When Y2CoSe2F4 (Cm) is calculated with r2SCAN+rVV10, the volume is 16 Å³ per atom.
We ran r2SCAN+rVV10 on hexagonal Mo2Te3 (P63/mcm) and found that its volume is 25 Å³ per atom.
We ran r2SCAN meta-GGA on monoclinic CrIrSi2 (P21/c) and found that its volume is 14 Å³ per atom.
When monoclinic MgIn2SiN4 (Pc) is calculated with r2SCAN meta-GGA, the volume is 13 Å³ per atom.
When trigonal LiTlS2 (P-3m1) is calculated with r2SCAN+rVV10, the volume is 20 Å³ per atom.
When Ba3CaGeN4 (P-1) is calculated with r2SCAN meta-GGA, the volume is 19 Å³ per atom.
As measured, CuNb2O6 (Pbcn) has a volume of 11.26 Å³/atom (diffraction). When tetragonal CuNb2O6 (I41/amd) is calculated with r2SCAN meta-GGA, the volume is 13 Å³ per atom.
When MgZnSe2 (P3m1) is calculated with HSE06 hybrid DFT, the volume is 23 Å³ per atom.
We ran r2SCAN+rVV10 on orthorhombic MgMoSb2 (Pmma) and found that its volume is 23 Å³ per atom.
When monoclinic NbCuAu4As2 (C2/m) (ISPIN = 1) is calculated with r2SCAN+rVV10, the volume is 17 Å³ per atom.
We ran r2SCAN meta-GGA on triclinic Sn6Ge (P-1) and found that its volume is 33 Å³ per atom.
We ran r2SCAN meta-GGA on orthorhombic AlGe5 (Imm2) and found that its volume is 23 Å³ per atom.
We ran r2SCAN meta-GGA on triclinic Mg2TaO4 (P1) and found that its volume is 11 Å³ per atom.
When triclinic Al2TaO5 (P1) is calculated with r2SCAN meta-GGA, the volume is 10 Å³ per atom.
We ran r2SCAN meta-GGA on Ti3CrSn8 (C2) and found that its volume is 22 Å³ per atom.
When hexagonal Zn2W3O8 (P63mc) is calculated with r2SCANh, the volume is 11 Å³ per atom.
When orthorhombic Ca2CoRh4B4 (Fmmm) is calculated with r2SCAN meta-GGA, the volume is 13 Å³ per atom.
When orthorhombic LaHfFe2 (Pmm2) is calculated with r2SCAN meta-GGA, the volume is 21 Å³ per atom.
We ran r2SCAN meta-GGA on orthorhombic Ti2AuGa (Pmmn) (ISPIN = 1) and found that its volume is 16 Å³ per atom.
When Bi6Sb4Se15 (P-3) (no spin) is calculated with r2SCAN+rVV10, the volume is 31 Å³ per atom.
When AgAlO2 (P63/mmc) is measured, the volume is 11.09 Å³/atom (diffraction). When α-AgAlO2 is calculated with r2SCAN meta-GGA, the volume is 11 Å³ per atom.
When NaFeO(SeO3) (P21/c) is calculated with r2SCAN+U+rVV10, the volume is 12 Å³ per atom.
We ran r2SCAN+rVV10 on rhombohedral GdBrCl (R3m) and found that its volume is 28 Å³ per atom.
We ran r2SCAN+rVV10 on CoInIrS4 (C2/m) and found that its volume is 18 Å³ per atom.
We ran r2SCAN meta-GGA on monoclinic Zn3O (Pc) and found that its volume is 14 Å³ per atom.
We ran r2SCAN meta-GGA on monoclinic V3C2 (C2/m) (ISPIN = 1) and found that its volume is 10 Å³ per atom.
We ran r2SCAN meta-GGA on Cs3SiH3I2 (P3m1) and found that its volume is 33 Å³ per atom.
We ran r2SCAN+U on orthorhombic BaLaMnF7 (Pna21) and found that its volume is 15 Å³ per atom.
When tetragonal CaScCF (P42/mmc) is calculated with r2SCAN meta-GGA, the volume is 15 Å³ per atom.
When monoclinic Pd7In5 (C2/m) is calculated with r2SCAN meta-GGA, the volume is 17 Å³ per atom.
When MgMn2Pd3 (P2/m) is calculated with r2SCAN meta-GGA, the volume is 15 Å³ per atom.
When orthorhombic Ti2Zn3Sn (Immm) is calculated with r2SCAN meta-GGA, the volume is 16 Å³ per atom.